DFT results

GaAl2Cd3Sb3Te3 in Cm, monoclinic was studied in HSE06 hybrid DFT, where its ΔH_f equals -0.4 eV per atom.
Within WC, SnCuY2 in P4/mmm, tetragonal is found to have a DOS within ~0.2 eV of E_F of 0.913 states/eV per atom and an average electron speed at the Fermi level of 2.885 10⁵ m/s.
Measurements on unstrained Li2O (Fm-3m) find a volume of 8.23 Å³/atom (diffraction). Within rigid-ion Morse (force field), antifluorite Li2O (+3% uniaxial deformation along [111]) is found to have a mean atomic volume of 8 Å3/atom.
RuOI2 in Immm was studied in HSE06+D3(BJ), where its DOS within ~0.2 eV of E_F equals 0.334 states/eV per atom and its average electron speed at the Fermi level equals 6.711 10⁵ m/s.
Within rMS-RPBEl, Fe2TiZr in P4/mmm, tetragonal is found to have a DOS within ~0.2 eV of E_F of 0.262 states/eV per atom.
Within r2SCAN meta-GGA, Cs2LiSb in F-43m is found to have a ΔH_f of -0.4 eV per atom.
Within DFT (PBEsol), ZnCdMg2O4 in Cm, monoclinic is found to have a ΔH_f of -1.9 eV per atom.
Within DFT (PBEsol), ScAgPb in F-43m is found to have a lowest zone-center optical phonon frequency (negative if imaginary) of 137.2 1/cm.